Computed values

According to GGA-PBEsol, tetragonal AgPt2BiO4 [I4/mmm] has a computed VBM–CBM gap of 0.00 eV.
At the DFT-LDA level, Sr2CaTi3O9 [Cmmm] (+2% uniaxial strain along [010], other dimensions held) shows an elastic strain energy of 4.549 meV atom⁻¹ and a uniaxial stress (tension positive) of 6.788 GPa.
According to r²SCAN, cubic Sr2HfLaO6 [Fm-3m] has an electronic DOS in a window of about ±0.2 eV centered on the Fermi energy of 0.710 states/eV per atom.
At the GGA-PBEsol level, orthorhombic Sc2In3AlN6 [Amm2] (+3% uniaxial strain along [010]) shows a directionally averaged hole effective mass (harmonic mean) of 0.809 m0, an elastic strain energy of 6.404 meV atom⁻¹ and a uniaxial stress (tension positive) of 5.835 GPa.
At the DFT-LDA level, Hf2NbCr2N5 [R3m] (-3% biaxial strain in the (0001) plane) shows a maximum site-projected spin moment of 1.829 Bohr magnetons and an average in-plane normal stress (+ tensile, − compressive) of -15.52 GPa.
At the GGA-PBE level, trigonal LaTiAl2O6 [P-3m1] shows an E_f of -2.87 eV atom⁻¹.
At the GGA-PBEsol level, orthorhombic Zr2SiPb [Pmn21] (-1% uniaxial strain along [010]) shows a unit cell dimension a of 3.975 Å, a lattice constant b of 7.330 Å, a lattice constant c of 5.668 Å, a calculated density of 8.402 g/cm^3, an average nearest-neighbour interatomic distance of 2.746 Å and a shortest Si nearest-neighbour distance of 2.705 Å.
At the GGA-PBE level, InAlO3 [R32] (remark: doubtful) shows a directionally averaged hole effective mass (harmonic mean) of 1.886 m0.
According to GGA-PBEsol, tetragonal manganese monoselenide (MnSe) [I-4m2] (on the lattice of MnS) has a maximum site-projected spin moment of 3.576 Bohr magnetons.
According to GGA-PBE, Ta6CAsN4 [Pm] (+1% uniaxial strain along [100]) has an electronic DOS in a window of about ±0.4 eV centered on the Fermi energy of 0.210 states/eV per atom, an elastic strain energy of 0.957 meV atom⁻¹ and a uniaxial stress (tension positive) of 2.478 GPa.
At the GGA-PBEsol level, In2Ga3Sb5 [R3m] shows a volume per atom of 31.0 Å^3/atom.
At the DFT-LDA level, orthorhombic ZrNbSiGe [Pmm2] shows a unit cell dimension a of 3.725 Å, a lattice constant b of 7.483 Å, a lattice constant c of 4.826 Å, a calculated density of 7.032 g/cm^3, an average nearest-neighbour interatomic distance of 2.635 Å and a shortest Ge nearest-neighbour distance of 2.622 Å.
At the GGA-PBEsol level, cubic perovskite lead metastannate (at 7.5 GPa) shows a computed Eg^dir of 2.899 eV. Experimentally, PbSnO3 (Fd-3m) at ambient pressure has a band gap of 2.8 eV (powder, UV-vis diffuse reflectance).
According to PET-OMAD-S (machine-learned potential), Si [Ia-3] (+2% biaxial strain in the (001) plane) has a volume per atom of 18.4 Å^3/atom. Measurements on unstrained Si (Ia-3) find a volume of 18.26 Å³/atom (diffraction).
At the PBE+D3(BJ) level, Rb4PBr [P-6m2] shows a Voigt–Reuss–Hill shear modulus of 5.78 GPa, a Hill Young's modulus EH of 15.13 GPa, a C11 of 25.22 GPa, a C12 of 19.44 GPa, a C13 of 4.52 GPa and a C33 of 18.86 GPa.
According to SevenNet-0 (machine-learned potential), tetragonal Ba2TaSnO6 [P4/mmm] has a volume per atom of 14.9 Å^3/atom.
At the PET-OMAD-S (machine-learned potential) level, PbIn [R-3m] shows an E_f of 0.00 eV atom⁻¹. Measurements on PbIn (alloy, Fm-3m) find a formation enthalpy of 2.594 kJ/mol (315 K, liquid tin solution calorimetry).
According to r²SCAN, a 2D slab of TiPtSe2Te2 (+4% uniaxial strain along a shortest lattice vector, other dimensions held) (remark: doubtful) has an ionization energy of 4.69 eV.
At the GGA-PBE level, trigonal MnNiAs2 [P-3m1] (remark: not the ground state) shows a volume per atom of 15.0 Å^3/atom.
At the GGA-PBEsol level, In5As2Sb3 [R3m] (at 1 GPa) shows a computed VBM–CBM gap of 0.00 eV. When InAs0.4Sb0.6 (alloy, F-43m) at ambient pressure is measured, the optical gap is 0.1 eV (298 K, approximate composition of gap minimum; may be raised by Moss-Burstein shift, optical absorption).
According to PET-OMAD-S (machine-learned potential), trigonal ordered CdSe0.25Te0.75 [P3m1] (+2% biaxial strain in the (0001) plane, other dimensions held) has an elastic strain energy of 7.501 meV atom⁻¹ and an average in-plane normal stress (+ tensile, − compressive) of 1.753 GPa.
According to MACE-MPA-0 (machine-learned potential), tetragonal Na4MnN2S [P4/mmm] has a lowest Γ-point phonon frequency excluding acoustic modes (imaginary reported as negative) of 35.07 cm⁻¹.
At the GGA-PBEsol level, orthorhombic FeCo3 [Pmm2] (+0.5% biaxial strain in the (001) plane) shows an electronic DOS in a window of about ±0.2 eV centered on the Fermi energy of 1.149 states/eV per atom, an average band velocity magnitude at EF of 2.171 10⁵ m/s, a spin polarisation in the vicinity of the Fermi level of -47.87 %, a maximum site-projected spin moment of 2.352 Bohr magnetons, an elastic strain energy of 0.386 meV atom⁻¹ and an average in-plane normal stress (+ tensile, − compressive) of 1.578 GPa.
According to GGA-PBE, orthorhombic PbGe7 [Pmm2] has an electronic DOS in a window of about ±0.2 eV centered on the Fermi energy of 0.093 states/eV per atom.
According to HSE06@PBE, CdMgZn2Te4 [Pmm2] (+1.5% uniaxial strain along [010]) has a computed Eg^dir of 1.809 eV.
At the GGA-PBEsol level, rock-salt yttrium monoarsenide [Fm-3m] shows a bulk modulus B0 of 83 GPa.
According to r²SCAN, orthorhombic lanthanum orthoniobate (LaNbO4) [Pmc21] has an electron band mass of 1.88 m0.
At the PET-OMat-S (machine-learned potential) level, cubic Ni2AgSn [Fm-3m] (+0.8% biaxial strain in the (111) plane) shows a volume per atom of 14.9 Å^3/atom.
According to r²SCAN, tetragonal ordered Sn0.25Si0.75 [P-4m2] has a volume per atom of 23.4 Å^3/atom.
According to PBEsol+D3(BJ), Ga2AlAs3 [Imm2] (-2% biaxial strain in the (001) plane) has a directionally averaged hole effective mass (harmonic mean) of 0.149 m0, an elastic strain energy of 6.679 meV atom⁻¹ and an average in-plane normal stress (+ tensile, − compressive) of -2.432 GPa.
According to r²SCAN, Rb3CrV2O8 [P-3m1] has a computed band gap on the k-point mesh, which may exceed the true gap (0 if below 0.1 eV) of 2.29 eV.
At the r²SCAN level, monoclinic TiWN [Cm] shows a computed VBM–CBM gap of 0.00 eV.